monoclinic Cu2GeS3 / HSE / calculated VBM–CBM gap 0.9 eV; vs lab value: band gap 1.59 eV (exciton photoluminescence)
C [No. 96] / non-SCC DFTB (tight binding) / cell volume per atom 6 Å³ per atom; vs lab value: C (Fd-3m): volume 5.67 Å³/atom (303 K, diffraction)